Calculated properties

1. GaRh₂Zr (space group I4/mmm): PBEsol (remark: without LO-TO splitting) highest zone-center phonon 225 cm⁻¹
2. Ca₂CdSr (space group P4mm): PBEsol (remark: without LO-TO splitting) highest zone-center phonon 157 cm⁻¹
3. BaFSe₂Y (space group P4/mmm), -3% (001) biaxial strain, out-of-plane dimension fixed: PBEsol (remark: without LO-TO splitting) highest zone-center phonon 442 cm⁻¹
4. 27R-SiC (space group R3m), +2% uniaxial strain along [0001]: r²SCAN (remark: without LO-TO splitting) highest zone-center phonon 929 cm⁻¹; vs observed: unstrained SiC (3-layer polytype, F-43m): highest zone-centre phonon 795 cm⁻¹ (Raman)
5. CdF₄Sr (space group I4₁/a): PBEsol (remark: without LO-TO splitting) highest zone-center phonon 371 cm⁻¹
6. Ba₂NaSr (space group Pmmm): PET-MAD-S 1.6 (machine-learned potential) (remark: doubtful: it relaxed to a cell whose proportions differ from the given one's by over 8%; without LO-TO splitting) highest zone-center phonon 103 cm⁻¹
7. AsIn₅P₂Sb₂ (space group R3m): r²SCAN (remark: without LO-TO splitting) highest zone-center phonon 312 cm⁻¹
8. CdInSrZn₂ (space group Imm2): MACE-MPA-0 (machine-learned potential) (remark: without LO-TO splitting) highest zone-center phonon 153 cm⁻¹
9. BeZn2SeTe2 (space group P63mc): r2SCAN+D3(BJ)-ATM (remark: without LO-TO splitting) highest zone-center phonon 522 cm⁻¹
10. CdHg₃Rh₂ (space group Cmmm), [010] axis strained uniaxially by -3%: PBEsol (remark: without LO-TO splitting) highest zone-center phonon 169 cm⁻¹
11. Sr2AlO3H (space group I4mm): r²SCAN (remark: without LO-TO splitting) highest zone-center phonon 950 cm⁻¹
12. Pt₂Ta (space group Cmcm), [100] axis strained uniaxially by -0.75%: HSE06 (remark: without LO-TO splitting) highest zone-center phonon 188 cm⁻¹